DFT results

Calculations on BiSb3Te6 (Pm, #6) (temperature: 300, bands: hse06, doping: 19) with Boltzmann transport at a constant relaxation time (r2SCAN's bands fitted to HSE06's, with spin-orbit coupling) yield an n-type Seebeck coefficient S (10¹⁹ cm⁻³, 300 K, CRTA) of -178 μV/K, an electron inertial (conductivity) effective mass at room temperature for n = 10¹⁹ cm⁻³ of 0.16 mₑ, a N_v*K* (n-type, 10¹⁹ cm⁻³, 300 K) of 3.5, a maximum n-type power factor at room temperature (τ = 10 fs) of 6.1 μW/(cm K²), a peak thermoelectric power factor (PF) for electrons along the most favorable axis at room temperature with a constant relaxation time of 10 fs of 8.7 μW/(cm K²) and a peak σS² along the most favorable axis relative to σS² along the least favorable axis at equal n-type doping (300 K) of 9.9.
With DFT (r2SCAN), we obtain for the HgTl6(11-20) surface (R-3, #148) a WF of 3.53 eV.
Calculations on the CaCu5-type SrCu5(11-21) surface with r2SCAN+rVV10 yield a WF of 3.38 eV.
Calculations on Sc3P2Te (P63/mmc, #194) with DFT (r2SCAN) yield a volume per atom of 20.8 Å³ per atom.
Calculations on K2NaTlO3 (P21/c) (gap: HSE06, wavelength: 250, thickness: 500) with r2SCAN with independent particles and HSE06's gap, where absorption reaches 1 per μm yield an E(α = 1 μm⁻¹) of 2.70 eV.
With r2SCAN+rVV10, we obtain for Be4Te3S (P-4m2, #115) a volume per atom of 20.2 Å³ per atom.
With DFT (r2SCAN), we obtain for Zr3N2 (R-3c) a magnetization M of 0.00 Bohr magnetons per atom.
Calculations on the (101) surface of Mg2CdSe3 (Cc) with DFT (r2SCAN) yield a surface formation energy of 0.48 J/m².
Calculations on Gd3InO6 (R-3) (temperature: 300) with Boltzmann equation in PET-OMat, on a structure that the potential relaxed and DFT didn't (remark: without scattering by spins) yield a mean lattice thermal conductivity κ_L at room temperature (BTE, machine learning potential) of 7.90 W/m·K, a lattice thermal conductivity (LTC) along the highest-LTC direction, MLFF-based BTE, 300 K of 8.20 W/m·K, a LTC in the most thermally resistive direction at room temperature from the phonon Boltzmann equation with MLIP force constants of 7.31 W/m·K, a κ_L anisotropy (max/min) at room temperature from the phonon BTE with an ML potential of 1.12, an average lattice thermal conductivity without isotope scattering at room temperature from the Boltzmann transport equation with a machine-learned interatomic potential of 7.94 W/m·K and a κ_lat (a axis, 300 K, MLIP-BTE) of 8.20 W/m·K.
With r2SCAN+rVV10, we obtain for TlTeF5 (Pnma) a mass density of 6.08 g/cm3, an energy relative to competing phases of -86 meV per atom and an E_coh of 3.58 eV per atom.
Calculations on ilmenite LN with HSE06+D3 yield a volume per atom of 10.7 Å³ per atom. Experiment gives it a volume of 11.26 Å³/atom (diffraction).
Calculations on K3Zn2F7 (I4/mmm) with DFT (r2SCAN) yield a κ_lat along the a axis at room temperature from the phonon Boltzmann equation in r2SCAN of 2.37 W/m·K, a κ_L along b at room temperature (r2SCAN, phonon BTE) of 2.37 W/m·K, a c-axis phonon thermal conductivity κ_ph at room temperature (Boltzmann transport equation, r²SCAN meta-GGA) of 1.40 W/m·K, a phonon mean-free-path at a normalised accumulated thermal conductivity of 0.5 at room temperature (Peierls–Boltzmann equation, r²SCAN) of 6.3 nm, a lattice contribution to the thermal conductivity at room temperature (directional average, single isotope per element, r2SCAN + BTE) of 2.05 W/m·K and a four-phonon scattering fraction for heat-carrying modes at room temperature from the Boltzmann transport equation with r2SCAN of 20.4 %.
With hybrid DFT (HSE06), we obtain for Li2ZnF4 (C2/m, #12) a calculated E_g (direct) of 7.68 eV.
Calculations on Ca3Ga3N5 (P-1, #2) with hybrid DFT (HSE06) yield a calculated E_g (direct) of 2.92 eV.
Calculations on Cu2HgSnSe3S (Cm) with r2SCAN+rVV10 yield a volume per atom of 23.4 Å³ per atom.
With the Bethe-Salpeter equation for an X-ray absorption spectrum (on r2SCAN's bands), we obtain for Ba2ZnO3 (C2/c, #15) (element: O, site: O4) (remark: at one of O's 4 sites) a X-ray absorption cross section at the first maximum of the oxygen K edge from the Bethe–Salpeter equation of 1.96 Mb.
With r2SCAN+rVV10, we obtain for AgBr2 (C2/m, #12) a modulus of rigidity (G) of 9 GPa and a Young's modulus E of 23 GPa.
Calculations on Mg2CdO3 (Cmc21) (temperature: 300) with Boltzmann equation in r2SCAN yield an average lattice thermal conductivity at room temperature from the Boltzmann transport equation with r2SCAN of 17.21 W/m·K, a minimum over directions of the r2SCAN lattice thermal conductivity (LTC) at room temperature of 15.31 W/m·K, a highest-to-lowest directional ratio of lattice thermal conductivity κ_l at room temperature obtained by solving the BTE with r2SCAN force constants of 1.31, an average phonon broadening relative to mode frequency at room temperature from the BTE with the r2SCAN functional of 0.89 % and a proportion of κ_L due to wave-like phonon tunnelling at room temperature (Boltzmann equation, r2SCAN) of 1.43 %.
With PET-MAD corrected by r2SCAN+rVV10, we obtain for Ba2BiSb2 (Immm, #71) (temperature: 700) a max(α_a, α_b, α_c) − min(α_a, α_b, α_c) for 300–700 K (MD, DFT-corrected potential) of 9.8 10⁻⁶/K.
With a learned potential, harmonic, on a structure that the potential relaxed and DFT didn't, we obtain for KSeO2F (P21/m) a MLIP-predicted lowest ω_opt(Γ) (< 0 if imaginary) of 49 cm-1, a highest zone-centre mode wavenumber from an ML force field neglecting LO/TO splitting of 918 cm-1, a lowest vibrational wavenumber among modes that double the unit cell (machine-learned force field, negative when imaginary) of -27 cm-1, a largest imaginary phonon frequency from a machine-learning potential (given as negative, 0 if none) of -27 cm-1 and a phonon ω_max (MLIP) of 948 cm-1.
Calculations on CuMnO2 (C2/m, #12) (gap: HSE06, wavelength: 589, thickness: 100) with r2SCAN+U with independent particles and HSE06's gap, at 589 nm yield a sub-direct-gap refractive index n(589 nm) of 2.63 and a birefringence Δn at 589 nm for a photon energy below the direct gap of 0.549.
Calculations on CaFe2O4-type strontium indium oxide (gap: G0W0, wavelength: 589, thickness: 500) with r2SCAN with independent particles and G0W0's gap, at 589 nm yield a sub-direct-gap refractive index n(589 nm) of 1.978 and a birefringence Δn at 589 nm for a photon energy below the direct gap of 0.031.
Calculations on Ag2HgGeSe3S (Cm, #8) with r2SCANh yield a calculated VBM–CBM gap of 0.73 eV.
With DFT (r2SCAN), we obtain for B2 ScIr a minimum directional plasma frequency of 3.57 eV, an ω_p (maximum over directions) of 3.57 eV, a plasma frequency along the a axis of 3.57 eV, an unscreened plasma frequency along b of 3.57 eV, a c-axis plasma frequency of 3.57 eV and a Fermi velocity (RMS average) of 6.76 10⁵ m/s.